DFT results

compound & space group & case & theory & remark & result & experiment \\
\hline
TaSi3C4 & P3m1 & - & r²SCAN+rVV10 & doubtful: it includes the strain energy of another functional's geometry & formation enthalpy -0.21 eV per atom & - \\
MoNbGe2Si2 & Pm & (001) biaxial strain, ε = -1.5% & r2SCAN meta-GGA & - & density of states N(E) averaged over approximately E_F ± 0.4 eV 0.294 states/eV per atom; energy relative to the unstrained structure 8.292 meV/atom; mean in-plane stress (negative in compression) -5.749 GPa & - \\
Ga4Ni9Mn3 & P4/mmm & (001) biaxial strain, ε = +0.8% & GGA-PBE & - & magnetic moment per atom 0.85 μ_B/atom & - \\
V2HfO6 & P-3m1 & - & GGA-PBE & - & volume 9.7 Å³ per atom & - \\
Re3NbS4Te4 & R3m & - & PET-MAD-S 1.6 (machine-learned potential) & without LO-TO splitting & ω_max(Γ) 387 1/cm & - \\
Fe5Y & P6/mmm & (0001) biaxial strain, ε = -1% & GGA-PBEsol & - & density of states N(E) averaged over approximately E_F ± 0.2 eV 0.872 states/eV per atom; DOS spin polarization near E_F 4.80 %; max. atomic spin moment m_s 1.926 μ_B; energy relative to the unstrained structure 2.412 meV/atom; mean in-plane stress (negative in compression) -2.874 GPa & - \\
Nb4Hf3C3N4 & Cm & -0.5% uniaxial deformation along [010] & r2SCAN meta-GGA & - & longest N–X distance (X = first-shell neighbor) 2.350 Å; mean strain normal to the load axis 0.112 % & - \\
MoWS2Te2 & - & two-dimensional (2D) nanosheet & r2SCAN meta-GGA & doubtful & electron affinity χ 3.29 eV & - \\
AlLuSc2O6 & R3 & - & GGA-PBE & - & formation enthalpy -3.33 eV per atom & - \\
VRbCl3 & P6_3/mmc & (0001) biaxial strain, ε = +0.75% & MACE-MPA-0 (machine-learned potential) & - & wavenumber of the lowest-lying optical phonon at the Brillouin zone centre (negative if imaginary) 20.43 1/cm & - \\
GaMg3N & Pm-3m & - & SevenNet-0 (machine-learned potential) & - & K_0 56 GPa & - \\
BiInAg & Imm2 & -2% uniaxial deformation along [010] & WC & - & density of states N(E) averaged over approximately E_F ± 0.2 eV 0.436 states/eV per atom; average band velocity magnitude at E_F 9.269 10⁵ m/s & - \\
cooperite (platinous sulfide) & - & (001) biaxial strain, ε = +0.75% & GGA-PBEsol & without LO-TO splitting & ω_max(Γ) 475 1/cm & - \\
anatase hafnium(IV) oxide & I4_1/amd & - & GGA-PBEsol & - & mass per unit volume 8.467 g/cm3; ⟨d_NN⟩ 2.048 Å; cell parameter a 3.973 Å; cell length c 10.46 Å; shortest Hf–X distance (X any atom) 2.048 Å & HfO2 (tetragonal, P42/nmc): density 10 g/cm³ \\
ordered Mg0.25Zn0.75S & Cm & - & PBE+D3(BJ) & - & calculated minimum direct energy gap 2.250 eV & Mg0.25Zn0.75S (alloy, P63mc): band gap 3.95 eV (film, 300 K, optical transmission) \\
ordered Ga0.75Al0.25N & P-43m & - & GGA-PBE & without LO-TO splitting & ω_max(Γ) 675 1/cm & - \\
NiO & R-3m & - & GGA-PBE & - & max. atomic spin moment m_s 1.358 μ_B & ordered moment 1.8 μB (NaCl type, rhombohedrally distorted, for Ni) \\
WMoN2 & P-6m2 & +2% biaxial strain in the (0001) plane & GGA-PBE & - & wavenumber of the lowest-lying optical phonon at the Brillouin zone centre (negative if imaginary) 96.33 1/cm & - \\
WCaBa2S6 & I4/m & (100) biaxial strain, ε = +2% & vdW-DF2 & - & volume 27.6 Å³ per atom & - \\
TaTi2HfO8 & Cmmm & - & r2SCAN meta-GGA & doubtful: it includes the strain energy of another functional's geometry & formation enthalpy -3.38 eV per atom & - \\
HfC & P63/mmc & on the lattice of HfN & GGA-PBEsol & - & density of states N(E) averaged over approximately E_F ± 0.2 eV 0.231 states/eV per atom & - \\
Ga8Zr & I4/mmm & - & GGA-PBE & - & density of states N(E) averaged over approximately E_F ± 0.2 eV 0.573 states/eV per atom & - \\
ordered MgSe0.75Te0.25 & P3m1 & +1.6% uniaxial deformation along [1-100] & revPBE & - & calculated E_gap 1.83 eV & - \\
In2Ir3LiMg2 & P-4m2 & - & GGA-PBE & - & formation enthalpy -0.30 eV per atom & - \\